How well do first-principles methods describe Tl3PbCl5 (P41)?

Volume: calculated: r²SCAN+rVV10 28.53 Å³/atom | lab: 29.56 Å³/atom (diffraction)